Relaxed structures from a DFT study of interstitial Co in SnO2 (P42/mnm)

They can include metastable forms and reference structures, such as a clean host or a free molecule. Learned potentials proposed many of the starting structures, and made any amorphous part.

A periodic cell (CoO48Sn24, charge +3), relaxed in DD-RSH-CAM with forces of up to 0.20 eV/Å left:
73
Lattice="9.5187 0 0 0 9.5187 0 0 0 9.6027" pbc="T T T"
Co 2.391 0.003 0
Sn 9.254 0.057 0
O 1.4 1.526 0
O 6.298 1.479 0
O 3.313 3.317 0
O 8.098 3.27 0
Sn 4.793 4.765 0
Sn 9.506 4.76 0
O 1.467 6.208 0
O 6.201 6.256 0
O 3.381 7.998 0
O 8.001 8.047 0
Sn 5.045 9.469 0.001
O 3.61 0.745 1.344
O 1.17 8.781 1.345
O 8.567 0.917 1.649
Sn 7.145 2.443 1.628
Sn 2.386 2.501 1.623
O 0.928 3.885 1.609
O 5.704 3.868 1.599
O 3.852 5.641 1.609
O 8.595 5.657 1.598
Sn 2.396 7.025 1.623
Sn 7.154 7.082 1.629
O 5.732 8.608 1.649
Sn 0.036 0.053 3.219
O 1.478 1.49 3.179
O 6.132 1.475 3.163
O 3.365 3.267 3.205
O 8.06 3.277 3.226
Sn 4.798 4.772 3.218
Sn 9.502 4.753 3.218
O 6.239 6.247 3.226
O 1.416 6.259 3.204
O 3.303 8.035 3.179
O 8.168 8.05 3.162
Sn 4.745 9.473 3.218
O 3.809 0.871 4.801
O 8.577 0.916 4.801
Sn 7.095 2.349 4.802
Sn 2.396 2.388 4.802
O 5.697 3.847 4.801
O 0.95 3.856 4.801
O 3.831 5.67 4.801
O 8.603 5.679 4.802
Sn 2.385 7.137 4.801
Sn 7.205 7.176 4.801
O 5.722 8.61 4.801
O 0.972 8.654 4.802
Sn 0.036 0.052 6.384
O 1.478 1.49 6.424
O 6.132 1.475 6.441
O 3.365 3.266 6.398
O 8.06 3.277 6.377
Sn 4.798 4.771 6.385
Sn 9.502 4.753 6.385
O 6.24 6.248 6.376
O 1.416 6.259 6.398
O 3.303 8.035 6.424
O 8.167 8.05 6.44
Sn 4.745 9.473 6.384
O 8.567 0.916 7.954
Sn 7.145 2.443 7.975
Sn 2.386 2.501 7.979
O 0.929 3.884 7.994
O 5.704 3.868 8.005
O 3.853 5.641 7.993
O 8.595 5.657 8.004
Sn 2.396 7.024 7.98
Sn 7.154 7.082 7.975
O 5.732 8.609 7.955
O 3.611 0.744 8.258
O 1.17 8.781 8.259

A periodic cell (CoO48Sn24, charge +3, net moment 4 μB), relaxed in DD-RSH-CAM with forces of up to 0.11 eV/Å left:
73
Lattice="9.5187 0 0 0 9.5187 0 0 0 9.6027" pbc="T T T"
Co 2.391 0.003 0
Sn 9.202 0.03 0
O 1.406 1.534 0
O 6.333 1.492 0
O 3.312 3.315 0
O 8.099 3.289 0
Sn 4.793 4.765 0
Sn 9.506 4.76 0
O 1.469 6.21 0
O 6.201 6.236 0
O 3.375 7.991 0
O 7.966 8.033 0
Sn 5.098 9.495 0
O 3.717 0.8 1.414
O 1.063 8.725 1.415
O 8.568 0.928 1.645
Sn 2.41 2.523 1.645
Sn 7.154 2.453 1.633
O 0.936 3.89 1.612
O 5.696 3.864 1.602
O 3.845 5.635 1.611
O 8.604 5.661 1.601
Sn 2.37 7.002 1.645
Sn 7.146 7.072 1.633
O 5.731 8.597 1.645
Sn 0.041 0.027 3.206
O 1.491 1.483 3.164
O 6.154 1.476 3.165
O 3.362 3.284 3.225
O 8.065 3.284 3.229
Sn 4.8 4.771 3.227
Sn 9.499 4.754 3.227
O 1.419 6.241 3.225
O 6.234 6.242 3.229
O 3.29 8.042 3.165
O 8.145 8.048 3.165
Sn 4.739 9.498 3.207
O 3.807 0.879 4.802
O 8.601 0.911 4.801
Sn 7.104 2.337 4.801
Sn 2.386 2.376 4.801
O 0.941 3.841 4.802
O 5.706 3.842 4.802
O 3.84 5.685 4.801
O 8.594 5.683 4.801
Sn 2.395 7.149 4.802
Sn 7.196 7.188 4.802
O 0.973 8.647 4.801
O 5.699 8.614 4.802
Sn 0.041 0.027 6.396
O 1.491 1.483 6.438
O 6.154 1.477 6.438
O 3.362 3.284 6.378
O 8.065 3.284 6.374
Sn 4.8 4.771 6.376
Sn 9.499 4.754 6.376
O 1.419 6.241 6.378
O 6.234 6.241 6.374
O 3.29 8.042 6.439
O 8.146 8.049 6.438
Sn 4.74 9.498 6.397
O 8.568 0.928 7.958
Sn 2.41 2.523 7.958
Sn 7.154 2.453 7.97
O 0.936 3.891 7.992
O 5.696 3.864 8.002
O 3.845 5.635 7.991
O 8.604 5.661 8.001
Sn 2.371 7.002 7.958
Sn 7.146 7.072 7.97
O 5.731 8.597 7.958
O 3.718 0.8 8.188
O 1.063 8.726 8.189
